Formula	Space group	System	Method	Average volume per atom [Å3/atom]	experiment
Cs2SnCl5I	I4mm	-	DFT (r2SCAN)	35	-
In5GaP5As	P3m1	+1% biaxial strain in the (11-20) plane	DFT (r2SCAN)	26	-
ZnSiS3	R-3, no. 148	-	rVV10	19	-
SiC	P4_2/mnm, no. 136	-	hybrid DFT (HSE06)	11	SiC (R3m): volume 10.36 Å³/atom (diffraction)